Formula; Symmetry; System; experimental value; Functional; Calculated bandgap [eV]
Ti (titanium); Cmcm; -; Ti (P63/mmc): band gap = 0 eV (a metal, no gap); PBE+SOC; 0.00
high-pressure rhombohedral KO₃Cl; -; (11-20) face, film thickness 11.4 Å; bulk KO3Cl (P21/m): band gap = 8.0 eV (reflection and photoemission yield spectra); GGA-PBEsol; 5.25
β-Cu2HgI4; I-42m; (101) surface, 16.7 Å film; Cu2HgI4 (I-42m): band gap = 1.96 eV (film, optical measurement); GGA-PBEsol; 1.11
Zr₈S₁₂Te₃Se; -; 2D sheet; -; HSE06 hybrid DFT; 0.53